Computed values

- In4Sb2AsP (P-42m): PBE lattice parameter a 6.347 Å, c-axis length 6.374 Å, mass density 5.231 g/cm^3, nearest-neighbor distance averaged over all atoms 2.698 Å
- LuBaPI2 (P-6m2), P = 6 GPa: rVV10 (remark: doubtful) me* 1.12 mₑ
- Sr2LaTaAs4 (C2/m), +1% uniaxial deformation along [010]: PBE lattice parameter a 14.43 Å, lattice parameter b 4.162 Å, c-axis length 7.248 Å, mass density 6.160 g/cm^3, nearest-neighbor distance averaged over all atoms 2.839 Å, shortest Sr–X distance (X in the first shell) 3.095 Å
- BaMn2O3 (Cmmm): CHGNet 0.3.0 (machine-learned potential) (remark: doubtful: it relaxed to a cell whose proportions differ from the given one's by over 8%) cell volume per atom 17.0 Å³/atom; vs observed: BaMn2O3 (Immm): volume = 14.23 Å³/atom (diffraction)
- HfTiN (Pmn21), +2.4% uniaxial strain along [010]: MACE-MPA-0 (machine-learned potential) cell volume per atom 14.0 Å³/atom
- magnesium sulfide (P63mc): PBEsol me* 0.25 mₑ
- ZnIn (C2/m): PET-OMAD-S (machine-learned potential) VRH shear modulus G 14.15 GPa, E_Hill 38.93 GPa, ν_VRH 0.376, longitudinal acoustic velocity (polycrystalline average) 3.107 km s⁻¹, aggregate shear-wave velocity VS 1.385 km s⁻¹, Debye temperature derived from elastic moduli 170.6 K
- KSc2AgS4 (P2/m): PBE (remark: doubtful: it includes the strain energy of another functional's geometry) formation energy -1.52 eV/atom
- In8N7Sb (Cm): PBE DOS near EF (about ±0.4 eV) 0.089 states/eV per atom
- CdSeMoO6, sheet, biaxially strained in plane by +0.5%: HSE06@PBE calculated Eg^dir 5.079 eV
- 4H-germanium: r2SCAN cell volume per atom 22.9 Å³/atom; vs observed: Ge (Fd-3m): volume = 22.64 Å³/atom (298 K, diffraction)
- lead titanate (Amm2), (001)-plane biaxial strain: +1.5%: SevenNet-l3i5 (machine-learned potential) (remark: without LO-TO splitting) highest-frequency Γ mode without LO–TO splitting 573 cm^-1; vs observed: unstrained PbTiO3 (tetragonal perovskite, P4mm): highest zone-centre phonon = 626.8 cm⁻¹ (ceramic, 300 K, unpolarised Raman)
- Zn2SeTe (P3m1), +0.75% biaxial strain in the (11-20) plane: PBE energy relative to the unstrained structure 0.713 meV/atom, mean in-plane stress σ∥ (positive = tensile) 0.677 GPa
- V3P2Se3 (P-62m): SevenNet-0 (machine-learned potential) wavenumber of the lowest-lying optical phonon at the Brillouin zone centre (negative if imaginary) -134.2 cm^-1
- NaYFe6O8 (R-3): PBE+U net spin moment 0.00 μB per atom
- MgZn4O5 (I-4m2), (110)-plane biaxial strain: +3%: MACE-MPA-0 (machine-learned potential) cell volume per atom 12.5 Å³/atom
- MgCdZn2O4 (Amm2), +0.75% uniaxial deformation along [010]: PBE+D4 cell volume per atom 13.9 Å³/atom
- tungsten trisulfide (P4/ncc): PBE (remark: doubtful) c-axis length 12.88 Å
- InAlP2 (P-4m2), (001)-plane biaxial strain: +1.6%: r2SCAN wavenumber of the lowest-lying optical phonon at the Brillouin zone centre (negative if imaginary) 110.0 cm^-1
- TaNbO4 (Cmmm), P = 12 GPa: AM05 cell volume per atom 11.2 Å³/atom
- ZrAs2 (Pnma), +4.5% biaxial strain in the (100) plane, other dimensions held: PBE nearest-neighbor distance averaged over all atoms 2.819 Å, shortest As–X distance (X in the first shell) 2.666 Å, largest As–ligand distance in the first coordination shell 3.158 Å
- Al2Ga2P3As (Pm): PET-MAD-S 1.6 (machine-learned potential) cell volume per atom 21.0 Å³/atom
- Pb2NbZrO6 (P4/mmm): PBE wavenumber of the lowest-lying optical phonon at the Brillouin zone centre (negative if imaginary) -75.80 cm^-1
- FeCoMn2 (F-43m): PET-OMat-S (machine-learned potential) wavenumber of the lowest-lying optical phonon at the Brillouin zone centre (negative if imaginary) 215.6 cm^-1